Calculated properties

- Zn6MnO8 in Fm-3m: LDA V/N 9.8 Å³/atom
- Ni (nickel) in P63/mmc: MACE-MPA-0 (machine-learned potential) V/N 10.9 Å³/atom; vs expt.: Ni (Fm-3m): volume = 10.94 Å³/atom (diffraction)
- Hf3CN2 in P-3m1, -1% uniaxial strain along [0001]: PET-OMat-S (machine-learned potential) V/N 11.9 Å³/atom
- KY2CuS4 in Cmcm: PET-MAD-S 1.6 (machine-learned potential) V/N 22.8 Å³/atom; vs expt.: volume = 22.50 Å³/atom (diffraction)
- TaS4 in P4/mcc: PBEsol V/N 18.2 Å³/atom
- MoO2Br2 (molybdenum dibromide dioxide) in Cc: rev-vdW-DF2 V/N 22.5 Å³/atom
- hcp zirconium: revTPSS V/N 22.9 Å³/atom; vs expt.: volume = 23.28 Å³/atom (diffraction)
- ScInN2 in R-3m: PBE V/N 12.3 Å³/atom
- hcp scandium in P63/mmc, P = 4.5 GPa: PET-OMat-S (machine-learned potential) V/N 22.8 Å³/atom; vs expt.: Sc (P63/mmc) at ambient pressure: volume = 25.00 Å³/atom (diffraction)
- GaAlN2 in P3m1: PET-MAD-S 1.6 (machine-learned potential) V/N 10.9 Å³/atom
- Ge5Si9 in R3m, +1.5% biaxial strain in the (10-10) plane: MACE-MPA-0 (machine-learned potential) V/N 21.8 Å³/atom
- AuAlSe2 in P63/mmc: PBE V/N 23.7 Å³/atom
- V3Sb2Se3 in P-62m: PBEsol V/N 19.4 Å³/atom
- FePt2Ni in P4/mmm, (110) biaxial strain, ε = +3%: EAM (force field) V/N 13.1 Å³/atom
- ordered In0.5Ga0.25Al0.25P0.5As0.5 in Pm, (010) biaxial strain, ε = +3.6%: PBE V/N 26.2 Å³/atom
- ZrS2 (zirconium disulfide) in P21/c, (001) biaxial strain, ε = -2.4%: MACE-MPA-0+D3(BJ) (machine-learned potential) V/N 19.0 Å³/atom